fcc Sn, -2.4% uniaxial strain along [111] by DFT (LDA) -> calculated energy band gap 0.00 eV; vs experiment: unstrained Sn (α): band gap 0.0 eV (0 K, direct)
RbCdSb (No. 129), +1.2% biaxial strain in the (001) plane by DFT (r2SCAN) -> calculated energy band gap 0.00 eV
ordered In0.2Ga0.8As (No. 160) by DFT (PBE) -> calculated energy band gap 0.00 eV; vs experiment: In0.2Ga0.8As (alloy, F-43m): band gap 1.13 eV (film, 300 K, direct, epitaxial single crystal on (100) GaAs, n = 1e17 to 1e18 cm-3, electroreflectance)
Sc2ZnSi (No. 123), at 3 GPa by DFT (PBEsol) -> calculated energy band gap 0.00 eV
ordered GaTe0.5Se0.5 (No. 160), -2.25% biaxial strain in the (0001) plane by HSE06@PBE -> calculated energy band gap 1.09 eV; vs experiment: GaTe0.5Se0.5 (alloy, monoclinic, C2/m): band gap 1.8 eV (nanostructure, photoluminescence)
Zr4Cu4HgGe (No. 65), +1% biaxial strain in the (010) plane, other dimensions held by DFT (PBEsol) -> calculated energy band gap 0.00 eV
ordered W0.25Mo0.75S1.5Se0.5 (No. 6) by GW (G0W0@PBE) -> calculated energy band gap 1.26 eV
CuReO4 (No. 227) by hybrid DFT (HSE06) -> calculated energy band gap 2.86 eV
VSi5C6 (No. 115), at 10 GPa by PW91 -> calculated energy band gap 0.00 eV
MnNi3 (No. 221), +1.6% biaxial strain in the (110) plane, other dimensions held by DFT (LDA) -> calculated energy band gap 0.00 eV; vs experiment: unstrained MnNi3 (ordered fcc, Pm-3m): band gap 0 eV (metallic, no gap)
SrTiNi2Bi2 (No. 160), +1.6% biaxial strain in the (0001) plane, other dimensions held by DFT (LDA) -> calculated energy band gap 0.00 eV
ordered YSc1.5Ga0.5N3 (No. 8) by rev-vdW-DF2 -> calculated energy band gap 0.45 eV
Sn7Si5 (P3m1), -1% biaxial strain in the (0001) plane by revPBE -> calculated energy band gap 0.00 eV
LaScO3 (No. 167), at 2 GPa by DFT (r2SCAN) -> calculated energy band gap 4.64 eV; vs experiment: LaScO3 (Pnma) at ambient pressure: band gap 6.0 eV (onset of optical conductivity)
Sr2MnPtO6 (No. 123) by HSEsol -> calculated energy band gap 0.00 eV
MgIn (No. 187) by DFT (PBE) -> calculated energy band gap 0.00 eV